r2SCAN+D3(BJ) predicts that gray arsenic (space group No. 166) (under uniaxial strain of +1.5% in the [112̄0] direction) (remark: doubtful: the k-mesh, or the interpolation on it, may be too coarse) has a D(E) averaged from about 0.2 eV below to about 0.2 eV above EF of 0.071 states/eV per atom.
HSE06 predicts that indium sesquioxide (In₂O₃) (space group No. 36) (-3% isotropic strain within the (001) plane) has a mean atomic volume of 18.7 Å³ per atom. As measured, unstrained In2O3 (R-3c) has a volume of 12.61 Å³/atom (diffraction).
B1WC predicts that CaLa₂ZrO₆ (space group No. 146) (lattice parameters set to CaY₂ZrO₆ values) has a theoretical band gap of 6.01 eV.
rev-vdW-DF2 gives HfSTe (space group R-3m) a D(E) averaged from about 0.2 eV below to about 0.2 eV above EF of 0.256 states/eV per atom.
HSE12 predicts that NbMoSe₄ (space group No. 51) has a theoretical band gap of 0.00 eV.
PET-OMAD-S (machine-learned potential) predicts that RbKC₂ (space group No. 9) has a polycrystalline transverse sound velocity of 1.461 km/s and a θD^el of 163.2 K.
r2SCAN gives Sr₂CdSeO₆ (space group No. 225) an E_form of -1.94 eV/atom.
PBEsol predicts that HfNbF₆ (space group No. 225) (-0.5% isotropic strain within the (111) plane) has a D(E) averaged from about 0.2 eV below to about 0.2 eV above EF of 1.222 states/eV per atom, a strain energy per atom of -0.017 meV atom⁻¹ and a ⟨σ∥⟩ (tension positive) of 0.019 GPa.
TASK predicts that TaCoAg (space group Cmcm) (+1.6% uniaxial strain along [010]) has a D(E) averaged from about 0.2 eV below to about 0.2 eV above EF of 0.519 states/eV per atom.
PBEsol predicts that BaZrNi₂Sb₂ (space group No. 160) has an E_form of -0.69 eV/atom.
DD-RSH-CAM predicts that C₁₄H₂₀CuF₁₂N₂O₂ (space group No. 13) has a largest atomic spin magnetic moment of 0.878 μB.
r2SCAN predicts that CdIn₄P₄Se (space group No. 160) has an orientationally averaged effective hole mass (harmonic average) of 0.190 m₀.
r2SCAN+D3(BJ) gives C₁₈H₁₂CuS₁₂ (space group No. 2) a mean atomic volume of 12.5 Å³ per atom. Experimentally, it has a volume of 12.90 Å³/atom (293 K, diffraction).
HSE06 gives BaSeF₆ (space group No. 5) (lattice parameters set to BaSF₆ values) a strong-absorption onset (α = 10 μm⁻¹) of 6.211 eV, an optical reflectivity at a wavelength of 589 nm of 6.228 %, a 589 nm refractive index of 1.665, an optical constant k at λ = 589 nm of 0.000, a 193 nm refractive index of 2.617 and an optical constant k at λ = 193 nm of 0.794.
r2SCAN predicts that Cs₂RbFeF₆ (space group No. 87) (ferromagnetic) (remark: doubtful: it includes the strain energy of another functional's geometry) has an E_form of -2.94 eV/atom.
MACE-MPA-0 (machine-learned potential) gives EuAu₃Ga (space group No. 107) (remark: doubtful: it relaxed to a cell whose proportions differ from the given one's by over 8%) a K0 of 67 GPa.
HSE06 predicts that YScCu2O2Se2 (space group P4mm) (remark: doubtful: it includes the strain energy of another functional's geometry) has an E_form of -2.11 eV/atom.
r2SCAN gives In₄NAs₃ (space group No. 25) a mean atomic volume of 24.7 Å³ per atom.
HSE06+D3 predicts that C4H16B5NO11 (space group P1) (+1.5% biaxial strain in the (001) plane) has a mean atomic volume of 9.3 Å³ per atom. Experiment gives unstrained C4H16B5NO11 (P1) a volume of 9.50 Å³/atom (120 K, diffraction).
PBEsol predicts that LiCuIn₂Se₄ (space group No. 121) (remark: doubtful: the gap is so narrow that the bands may be inverted) has an electron effective mass of 0.06 m₀.
HSE06 gives GeZrF₆ (space group No. 67) a strong-absorption onset (α = 10 μm⁻¹) of 6.815 eV, an optical reflectivity at a wavelength of 589 nm of 6.097 %, a 589 nm refractive index of 1.656, an optical constant k at λ = 589 nm of 0.000, a 193 nm refractive index of 2.086 and an optical constant k at λ = 193 nm of 0.042.
LDA predicts that FePt (space group Pmma) has a D(E) averaged from about 0.4 eV below to about 0.4 eV above EF of 0.924 states/eV per atom and a largest atomic spin magnetic moment of 2.582 μB. Experiment gives FePt (chemically ordered) an ordered moment of 2.8 μB (for Fe, neutron diffraction).
r2SCAN gives Ba₂RuZnO₆ (space group No. 225) (remark: not the ground state) an E_form of -2.07 eV/atom.
r2SCAN gives Be₃HgZn₃S₇ (space group No. 160) a mean atomic volume of 18.1 Å³ per atom.